compound; symmetry; functional; result; expt.
H2Ni2Th; P6/mmm; r2SCAN meta-GGA; ΔE_f -0.4 eV per atom; -
hcp Li; -; PET-OMat-S (machine-learned potential); mean atomic volume 20 Å³ per atom; volume = 21.34 Å³/atom (78 K, diffraction)